Computed values

formula & space group & experiment & theory & remark & volume [Å³/atom] \\
\hline
rhombohedral VCr$_{3}$Te$_{6}$ & No. 148 & - & PET-OMat-S (machine-learned potential) & - & 24.8 \\
orthorhombic yttrium orthochromite & - & - & PBEsol & not the ground state & 10.8 \\
hexagonal HfNbN$_{2}$ & No. 187 & - & PET-OMat-S (machine-learned potential) & - & 11.3 \\
CuAl2-type Zr$_{2}$Rh & - & - & r2SCAN & - & 19.9 \\
monoclinic PbSnS$_{2}$ & No. 11 & - & rev-vdW-DF2 & - & 25.6 \\
rhombohedral ScAl$_{2}$InO$_{6}$ & No. 146 & - & PBEsol & - & 10.3 \\
tetragonal ordered Hf$_{0.25}$Zr$_{0.75}$O$_{2}$ & No. 121 & - & SevenNet-0 (machine-learned potential) & - & 11.6 \\
trigonal CaAl$_{2}$PbSi & No. 156 & - & PET-OMat-S (machine-learned potential) & - & 24.7 \\
cubic Mg$_{4}$Ag$_{3}$Au & No. 229 & - & LDA & - & 16.8 \\
orthorhombic tin(II) oxide (SnO) & No. 31 & SnO (P4/nmm): volume 18.13 Å³/atom (296 K, diffraction) & PBE+D3(BJ) & - & 18.5 \\
Tc & Fm-3m & Tc (P63/mmc): volume 14.30 Å³/atom (diffraction) & PBE & - & 14.5 \\
rhombohedral BiSbSe$_{2}$Te & No. 160 & - & r2SCAN+D3(BJ) & - & 29.8 \\
Sr3CaMg8 & P3m1 & - & PBEsol & - & 29.7 \\
In3TeSeS & P3m1 & - & PBEsol & - & 25.2 \\
rock-salt caesium chloride & - & volume 43.24 Å³/atom (diffraction) & PBE & - & 44.1 \\
monoclinic CoNbO$_{4}$ & No. 12 & volume 11.76 Å³/atom (diffraction) & PET-OMAD-S (machine-learned potential) & - & 11.6 \\
orthorhombic PdIn$_{4}$ & No. 68 & - & MACE-MPA-0 (machine-learned potential) & - & 24.5 \\
rhombohedral Al$_{8}$P$_{4}$Sb$_{3}$As & No. 160 & - & SevenNet-l3i5 (machine-learned potential) & - & 24.5 \\
rhombohedral Hf$_{3}$W$_{3}$BiSb & No. 146 & - & PET-OMAD-S (machine-learned potential) & - & 18.7 \\
rhombohedral TiSiC$_{2}$ & No. 160 & - & PBEsol & - & 11.6 \\
zinc-blende AlAs & F-43m & volume 22.67 Å³/atom (diffraction) & PBE+D3 & - & 23.0 \\
cubic caesium hexachlorogermanate (Cs$_{2}$GeCl$_{6}$) & No. 225 & volume 29.56 Å³/atom (diffraction) & PBEsol & - & 29.2 \\
monoclinic ordered Zn$_{0.5}$Cd$_{0.5}$S & No. 8 & - & PBE & - & 23.0 \\
In2O3 & C2/c & In2O3 (R-3c): volume 12.61 Å³/atom (diffraction) & PBEsol & - & 17.6 \\
CuCrS2 & R3m & volume 16.35 Å³/atom (diffraction) & MACE-MPA-0 (machine-learned potential) & - & 16.7 \\
tetragonal In$_{2}$AlP$_{3}$ & No. 119 & - & PBEsol & - & 23.6 \\
monoclinic Fe$_{5}$Pt$_{3}$Ni$_{4}$ & No. 6 & - & PET-OMat-S (machine-learned potential) & - & 12.6 \\
tetragonal Co$_{2}$Ag & No. 139 & - & PBEsol & - & 12.6 \\
trigonal Ga$_{2}$AlPSb$_{2}$ & No. 156 & - & PBEsol & - & 25.9 \\
monoclinic Zr$_{2}$Nb$_{3}$SiCN$_{3}$ & No. 8 & - & PBEsol & - & 12.8 \\
orthorhombic K$_{2}$AuAs & No. 63 & - & PBEsol & - & 28.8 \\
Nb5VN6 & P-6 & - & SCAN & - & 11.0 \\